Calculated properties

- NaAlTe2 [No. 12]: HSE06 calculated band gap 2.81 eV
- CaY2Te4 [C2/m]: HSE06 calculated band gap 1.53 eV
- ordered Sn0.7Ge0.3 [No. 44]: r2SCAN calculated band gap 0.00 eV
- MgAl2S4 [No. 33]: r2SCANh calculated band gap 4.67 eV [measured: MgAl2S4 (Pnma): band gap 4.33 eV (single crystal, 13 K, optical absorption)]